DFT results

| formula | symmetry | system | method | result | expt. |
|---|---|---|---|---|---|
| Y3RhPd2InSn2 | Cm, #8 | neutral Pd_i center, supercell of 27 atoms | DFT (PBEsol) | density of states within about 0.4 eV of the Fermi level 0.495 states/eV per atom | - |
| RbK2V3Cl18 | Imm2, #44 | - | DFT (PBEsol) | energy of mixing from KVCl6 and RbVCl6 in the F-43m structure -0.037 meV/atom | - |
| PtTe | R-3m, #166 | As_Te center, 1 of 14 replaced | r2SCAN+rVV10+SOC | density of states within about 0.4 eV of the Fermi level 0.437 states/eV per atom | - |
| Ga2AlN3 | Pm | neutral Ga vacancy (site 1 of 4), 48-atom cell | HISS | calculated widest gap near the Fermi level 1.349 eV; calculated gap between filled and empty levels 1.140 eV; net spin moment of the cell 3 μB; largest spin moment on one atom 0.687 μB | Ga2AlN3 (alloy, P63mc): band gap = 4.09 eV (film, photoluminescence peak) |
| K2PbSnAs2 (11-20) surface | P3m1, #156 | 8.4 Å thick | DFT (r2SCAN) | calculated smallest direct gap 0.861 eV | - |
| Hf2N | Pnnm, #58 | neutral N_i center, supercell of 24 atoms | DFT (PBEsol) | density of states within about 0.4 eV of the Fermi level 0.428 states/eV per atom | - |
| GeS2 | Fdd2, #43 | Mg_Ge center (site 1 of 2), 1 of 12 replaced | DFT (r2SCAN) | substitution energy 0.7 eV | - |
| TiCoNi2Si2 | P21/m, #11 | neutral Ti_Si center (7-fold site), supercell of 24 atoms | AM05 | density of states within about 0.4 eV of the Fermi level 0.649 states/eV per atom | - |